Crystal & Symmetry & Case & Method & Result & experimental value \\
\hline
hawleyite (cadmium sulfide) & - & uniaxial strain ∥ [111]: -1.5% & DFT-r2SCAN & unit-cell parameter a 5.873 Å; ρ 4.739 g/cm³; ⟨dNN⟩ 2.540 Å; shortest Cd–neighbor distance in the first coordination shell 2.540 Å; longest Cd bond length in the first coordination shell 2.544 Å; average Poisson strain 0.473 % & unstrained CdS (cubic, F-43m): density = 4.82 g/cm³; unstrained CdS (sphalerite, F-43m): a = 5.8 Å \\
monoclinic Ba2GeSe4 & P21/m & - & DFT-r2SCAN & unit-cell parameter a 7.106 Å; b lattice parameter 7.142 Å; lattice constant c 9.201 Å; ρ 4.982 g/cm³; ⟨dNN⟩ 2.618 Å; β angle of the conventional unit cell 108.8 deg & a = 6.996, b = 7.094, c = 9.174 Å (diffraction structure determination, on the paper's own axes) \\
trigonal Ba3Zr2PbO9 & P-3m1 & -1.5% (0001) biaxial strain & DFT-r2SCAN & unit-cell parameter a 5.890 Å; lattice constant c 7.411 Å; ρ 7.052 g/cm³; ⟨dNN⟩ 2.256 Å; shortest O–neighbor distance in the first coordination shell 2.075 Å; longest O bond length in the first coordination shell 2.142 Å & - \\
rhombohedral ordered Sc0.5Al0.5N & R3m & uniaxial strain ∥ [0001]: +2% & DFT-PBEsol & unit-cell parameter a 3.235 Å; lattice constant c 16.53 Å; ρ 3.325 g/cm³; ⟨dNN⟩ 1.959 Å; shortest N–neighbor distance in the first coordination shell 1.915 Å; longest N bond length in the first coordination shell 2.155 Å & - \\
orthorhombic MnFe2Al3 & Cmmm & - & DFT-r2SCAN & unit-cell parameter a 3.776 Å; b lattice parameter 11.42 Å; lattice constant c 3.655 Å; ρ 5.216 g/cm³; ⟨dNN⟩ 2.620 Å & - \\
trigonal ordered PtS0.5SeTe0.5 & P3m1 & - & r2SCAN+rVV10 & unit-cell parameter a 3.763 Å; lattice constant c 10.52 Å; ρ 9.111 g/cm³; ⟨dNN⟩ 2.523 Å & - \\
tetragonal CaPtGeSi2 & I4mm & - & DFT-r2SCAN & unit-cell parameter a 4.284 Å; lattice constant c 9.999 Å; ρ 6.587 g/cm³; ⟨dNN⟩ 2.567 Å & - \\
orthorhombic Cd6STe5 & C222 & - & DFT-r2SCAN & unit-cell parameter a 6.450 Å; b lattice parameter 19.28 Å; lattice constant c 6.446 Å; ρ 5.570 g/cm³; ⟨dNN⟩ 2.727 Å & - \\